Calculated properties

- Pd₂MnAs (space group Fm3̄m): MACE-MPA-0 (machine-learned potential) volume 15.6 Å³/atom
- NiPtGeSi (space group Pm): GGA-PBEsol volume 14.0 Å³/atom
- Co₂CS (space group Pmn2₁), ε_biax = -1.5% in the (010) plane: SevenNet-l3i5 (machine-learned potential) (remark: doubtful: it relaxed to a cell whose proportions differ from the given one's by over 8%) volume 10.9 Å³/atom
- wurtzite aluminum nitride, ε_biax = +1.2% in the (0001) plane: r2SCAN meta-GGA volume 10.6 Å³/atom; vs measured: unstrained AlN (P63mc): volume 10.43 Å³/atom (diffraction)
- NbHfO₄ (space group I4₁/amd), ε_biax = +1.5% in the (100) plane: PET-OMAD-S (machine-learned potential) volume 10.6 Å³/atom
- PbZnSe2 (space group R3m): DFT-LDA volume 25.6 Å³/atom
- MoW₂Si₆ (space group C2/m): GGA-PBEsol volume 13.3 Å³/atom
- Ta₂ZrSi₃ (space group P3̄m1): MACE-MPA-0 (machine-learned potential) volume 17.4 Å³/atom